{"formula": "Ba6Mg2In", "sg": "Fmmm", "case": "(110) facet, thickness t = 11.2 Å", "xc": "r2SCAN+SOC", "remark": "doubtful: it includes the strain energy of another functional's geometry", "surface energy γ [J/m^2]": 0.41}
{"formula": "CrMn2Al", "sg": "P4/mmm", "xc": "r²SCAN", "remark": "doubtful", "magnetization M [μ_B/atom]": 0.69}
{"formula": "Na2ZnPH", "sg": "P2_1/m", "xc": "r2SCAN+D3(BJ)-ATM", "remark": "doubtful", "direction-averaged hole mass mh (harmonic mean) [mₑ]": 0.463}
{"formula": "Sc3Hf4Zr4", "sg": "Immm", "case": "(001) facet, thickness t = 17.4 Å", "xc": "PBEsol", "surface energy γ [J/m^2]": 2.00}
{"formula": "CaMg4Ir", "sg": "Pmma", "case": "neutral iridium vacancy, 24-atom cell, chemical potentials of the pure elements", "xc": "HSE06", "remark": "doubtful: it includes the strain energy of another functional's geometry", "formation enthalpy [eV]": 1.82}
{"formula": "LaPdCd", "sg": "P31m", "case": "neutral Cd-on-La antisite, 27-atom cell, from the pure elements", "xc": "PBEsol", "formation enthalpy [eV]": 1.53}
{"formula": "Sc2Ti2CBi2", "sg": "I4/mmm", "case": "(001) facet, thickness t = 22.3 Å", "xc": "PBEsol", "vacuum work function [eV]": 3.16}
{"formula": "Ag3Zn3Ga2", "sg": "C2/m", "case": "(010) facet, thickness t = 6.8 Å", "xc": "PET-OMAD-S (machine-learned potential)", "surface energy γ [J/m^2]": 1.00}
{"formula": "La2MnNiO6", "sg": "P21/c", "case": "(010) surface, 5.4 Å film", "xc": "r2SCAN+rVV10", "theoretical band gap Eg [eV]": 0.58, "experiment": "bulk La2MnNiO6 (monoclinic B-site ordered double perovskite, P21/c): band gap = 1.42 eV (ceramic, UV-visible absorption)"}
{"formula": "Mg4Rh2Ag3", "sg": "P-3m1", "case": "neutral silver on the rhodium site, 36-atom supercell", "xc": "PBEsol", "density of states within about 0.4 eV of the Fermi energy [states/eV per atom]": 0.319}
{"formula": "magnesium sulphate", "sg": "I4_1/amd", "xc": "r2SCAN+rVV10", "theoretical band gap Eg [eV]": 6.78}
{"formula": "MgNi2Al", "sg": "Fm-3m", "case": "(110) facet, thickness t = 10.3 Å", "xc": "LDA", "density of states within about 0.2 eV of the Fermi energy [states/eV per atom]": 0.547}
{"formula": "Pb3SeTe2", "sg": "Immm", "case": "substitutional chlorine impurity at the tellurium site, with 10% chlorine", "xc": "r²SCAN", "a-axis length [Å]": 4.520, "b-axis length [Å]": 6.434, "c-axis lattice parameter [Å]": 13.63, "mean distance between the dopant and its 6 nearest neighbours [Å]": 3.278, "relative change in mean atomic volume [%]": -0.089}
{"formula": "ScOsGe", "sg": "P-62m", "case": "Si substituting for Ge (next to 6 Os and 3 Sc), 1 in 9", "xc": "r²SCAN", "a-axis length [Å]": 6.958, "c-axis lattice parameter [Å]": 3.423, "mean distance between the dopant and its 9 nearest neighbours [Å]": 2.534, "relative change in mean atomic volume [%]": -0.694}
{"formula": "calcium tungsten oxide", "sg": "I4_1/a", "case": "substitutional bismuth impurity at the calcium site, 1-in-8 replacement", "xc": "GAM", "remark": "doubtful: it includes the strain energy of another functional's geometry", "substitution energy E_sub [eV]": 5.98}
{"formula": "Sb6S2Te7", "sg": "C2/m", "case": "(100) facet, thickness t = 8.3 Å", "xc": "HSE06", "theoretical band gap Eg [eV]": 1.23}
{"formula": "AuCu2NiSn2", "sg": "C2/m", "xc": "PBEsol", "bulk modulus B0 [GPa]": 126}
{"formula": "La8AgCu2", "sg": "C2/m", "case": "(010) facet, thickness t = 7.7 Å", "xc": "PET-OMAD-S (machine-learned potential)", "surface energy γ [J/m^2]": 0.68}
{"formula": "PbSb2O6-type manganese(II) antimonate", "case": "(11-20) facet, thickness t = 7.8 Å", "xc": "r²SCAN", "highest spin moment of any atom [μB]": 4.388}
{"formula": "In3GaSe3S", "sg": "Pmc2_1", "case": "2D sheet, 2-layer stack", "xc": "LDA", "EA [eV]": 4.92}
{"formula": "Pd3B", "sg": "P6322", "xc": "PET-OMAD-S (machine-learned potential)", "G_VRH [GPa]": 52.54, "isotropic Young's modulus in the Voigt–Reuss–Hill (VRH) scheme [GPa]": 144.6, "elastic modulus C11 [GPa]": 262.6, "elastic modulus C12 [GPa]": 169.6, "elastic modulus C13 [GPa]": 158.3, "elastic modulus C33 [GPa]": 249.1}
{"formula": "Ta2NbSi3C6", "sg": "P3m1", "xc": "OFR2", "density of states within about 0.4 eV of the Fermi energy [states/eV per atom]": 0.218}
{"formula": "Ti4Ru", "sg": "R-3m", "case": "(10-10) facet, thickness t = 8.9 Å", "xc": "HSE06", "remark": "doubtful: it includes the strain energy of another functional's geometry", "surface energy γ [J/m^2]": 2.51}
{"formula": "TiHfZrTaSe8", "sg": "P2/m", "xc": "r2SCAN+D3(BJ)", "volume [Å³ per atom]": 23.6}
{"formula": "barium silicide", "sg": "P4_332", "case": "substitutional palladium impurity at the silicon site, 1-in-16 replacement", "xc": "r²SCAN", "a-axis length [Å]": 6.736, "mean distance between the dopant and its 3 nearest neighbours [Å]": 2.439, "relative change in mean atomic volume [%]": -0.226}
{"formula": "Ti4CSb2", "case": "(001) film, about 14 Å thick (on the ordered crystal's own axes), with Hf for the outermost Ti", "xc": "HSE06", "vacuum work function [eV]": 3.52}
{"formula": "GeSi2", "sg": "Pmna", "case": "substitutional aluminum impurity at the silicon site (next to 4 Si), 1-in-16 replacement", "xc": "AM05", "remark": "doubtful: it includes the strain energy of another functional's geometry", "substitution energy E_sub [eV]": 0.88}
{"formula": "Ru2GeSn", "sg": "P4/mmm", "case": "neutral tin vacancy, 32-atom supercell", "xc": "r²SCAN", "density of states within about 0.4 eV of the Fermi energy [states/eV per atom]": 0.337}
{"formula": "K3H2GeNO3", "sg": "P-1", "case": "substitutional silicon impurity at the germanium site, 1-in-4 replacement", "xc": "r2SCAN+D3(BJ)", "remark": "doubtful: it includes the strain energy of another functional's geometry", "substitution energy E_sub [eV]": -3.44}
{"formula": "VRh6Ga", "sg": "P4/mmm", "xc": "HSE06", "density of states within about 0.4 eV of the Fermi energy [states/eV per atom]": 0.509}
{"formula": "RhClI2", "sg": "C2/m", "xc": "r2SCAN+D3(BJ)", "volume [Å³ per atom]": 29.8}
{"formula": "BaZnGa", "sg": "Pnma", "xc": "PBEsol", "remark": "without LO-TO splitting", "top zone-centre optical mode [cm-1]": 159}